DFT results

rutile titania (No. 136), (001)-plane biaxial strain: +1%, cell clamped out of plane by revPBE → strain-induced change in total energy 2.539 meV/atom, average in-plane stress (tensile positive) 3.643 GPa
HgBa2CoO4 (P4/mmm) by MACE-MPA-0 (machine-learned potential) → frequency of the lowest Γ-point optical mode (negative values denote imaginary frequencies) 50.54 1/cm
orthorhombic Mn$_{2}$SiB (No. 31) by PBEsol → net spin moment 0.82 Bohr magnetons per atom
SnWO5 (Pm), +1.6% biaxial strain in the (001) plane by r²SCAN (remark: doubtful) → CBM effective mass 0.68 m0
CoPtAl2 (P4/mmm) by PBEsol → DOS within ~0.2 eV of E$_{F}$ 0.360 states/eV per atom, ⟨v$_{F}$⟩ 6.201 10⁵ m/s, spin polarisation in the vicinity of the Fermi level 16.09 %, largest single-site spin moment (m$_{max}$) 0.760 μ_B
rhombohedral Li$_{2}$BiNbO$_{6}$ (No. 146), (10$\bar{1}$0)-plane biaxial strain: +2%, cell clamped out of plane by PBE → strain-induced change in total energy 6.527 meV/atom, average in-plane stress (tensile positive) 4.813 GPa
monoclinic LiLaZrTiO$_{6}$ (No. 10) by PBE → frequency of the lowest Γ-point optical mode (negative values denote imaginary frequencies) -259.7 1/cm
rhombohedral Hf$_{4}$ZrCN$_{4}$ (No. 160) by PBEsol → DOS within ~0.2 eV of E$_{F}$ 0.312 states/eV per atom
wurtzite zinc(II) oxide, ε_[0001] = +1%, uniaxial by PBE (remark: without LO-TO splitting) → highest optical phonon frequency at Γ 508 1/cm; vs observed: unstrained ZnO (P63mc): highest zone-centre phonon = 551.7 cm⁻¹ (single crystal, 10 K, inelastic neutron scattering)
cubic NaAg$_{3}$S$_{2}$ (No. 227) by MACE-MPA-0 (machine-learned potential) → heat of formation -0.36 eV atom⁻¹
cubic gallium(III) arsenide, biaxially strained by +2% in the (110) plane by TASK → CBM effective mass 0.07 m0; vs observed: unstrained GaAs (zinc blende, F-43m): electron mass = 0.067 m_e (literature value)
orthorhombic ScPb$_{2}$TaO$_{6}$ (No. 38), biaxially strained by +1.5% in the (100) plane by PBE → theoretical VBM–CBM gap 2.87 eV
tetragonal Al$_{2}$AsSb (No. 115) by PBEsol → CBM effective mass 0.13 m0
B2 AlRu by RPBE → V/N 13.8 Å^3/atom; vs observed: volume = 13.39 Å³/atom (diffraction)
cubic indium(III) fluoride (InF$_{3}$) (No. 221), biaxially strained by -2% in the (110) plane by PBE (remark: without LO-TO splitting) → highest optical phonon frequency at Γ 590 1/cm
hexagonal vanadium monocarbide (VC) (No. 194) by rev-vdW-DF2 → DOS within ~0.2 eV of E$_{F}$ 0.681 states/eV per atom, ⟨v$_{F}$⟩ 3.679 10⁵ m/s
ZnPbSb4O12 (P-31m) by SevenNet-l3i5 (machine-learned potential) → c$_{44}$ 31.36 GPa
Al2AsP (P3m1), +3% biaxial strain in the (10-10) plane by PBE → strain-induced change in total energy 18.27 meV/atom, average in-plane stress (tensile positive) 4.293 GPa
tetragonal HgZnSiSe$_{4}$ (No. 82) by PBE → V/N 26.9 Å^3/atom
beta-GaSe (P63/mmc) by HSE06@PBE → theoretical VBM–CBM gap 1.56 eV; vs observed: band gap = 2.0 eV
orthorhombic GeSnO$_{3}$ (No. 38) by PBE0@PBE → theoretical VBM–CBM gap 2.71 eV
InBSb2 (P-4m2), +1.5% uniaxial strain along [001] by r²SCAN → cell parameter a 4.076 Å, lattice constant c 6.284 Å, ρ$_{calc}$ 5.870 g/cm3, avg. NN distance r$_{NN}$ 2.490 Å, shortest B–neighbor distance in the first coordination shell 2.395 Å, largest B–ligand distance in the first coordination shell 2.395 Å
rhombohedral GeCSi$_{4}$N$_{8}$ (No. 160) by PET-OMAD-S (machine-learned potential) → bulk modulus 211 GPa
cubic CdTaO$_{3}$ (No. 221) by vdW-DF → ν (Hill average) 0.355, v$_{L}$ (polycrystal) 5.604 km s⁻¹, v$_{t}$ (polycrystal) 2.657 km s⁻¹, θ$_{D}$ from the mean sound velocity 375.7 K
rhombohedral trisodium trithioarsenite (Na$_{3}$AsS$_{3}$) (No. 161) by LDA → V/N 20.4 Å^3/atom; vs observed: Na3AsS3 (P213): volume = 22.45 Å³/atom (diffraction)
HfTiS$_{6}$, two-dimensional (2D) nanosheet, strained -2% along both in-plane axes by PBEsol (remark: doubtful: the gap is so narrow that the bands may be inverted) → CBM effective mass 0.44 m0
L12 AuTi$_{3}$ by PBEsol → ρ$_{calc}$ 8.729 g/cm3, avg. NN distance r$_{NN}$ 2.840 Å, cell parameter a 4.016 Å, mean distance d$_{avg}$ of the 12 nearest atoms from the Ti site 2.840 Å; vs observed: a = 4.096 Å (L1_2)
AlTaCSi (R3m) by revTPSS → theoretical VBM–CBM gap 0.00 eV
monoclinic CoNi$_{3}$Ge$_{2}$Si$_{2}$ (No. 6), ε_[010] = +3%, uniaxial by PBEsol → DOS within ~0.2 eV of E$_{F}$ 0.307 states/eV per atom, strain-induced change in total energy 1.336 meV/atom, axial stress under uniaxial loading (tensile positive) 1.368 GPa
rhombohedral Pb$_{7}$S$_{4}$Se$_{3}$ (No. 166), ordered R$\bar{3}$m structure with 29% unlike-atom pairs by SCAN (remark: doubtful: it includes the strain energy of another functional's geometry) → heat of formation -0.61 eV atom⁻¹
triclinic Hf$_{4}$SO$_{7}$ (No. 1), ε_[010] = -1%, uniaxial by SevenNet-l3i5 (machine-learned potential) → strain-induced change in total energy 0.645 meV/atom, axial stress under uniaxial loading (tensile positive) -1.667 GPa
Sc2InAlO6 (P-6m2) by SevenNet-l3i5 (machine-learned potential) → frequency of the lowest Γ-point optical mode (negative values denote imaginary frequencies) -62.91 1/cm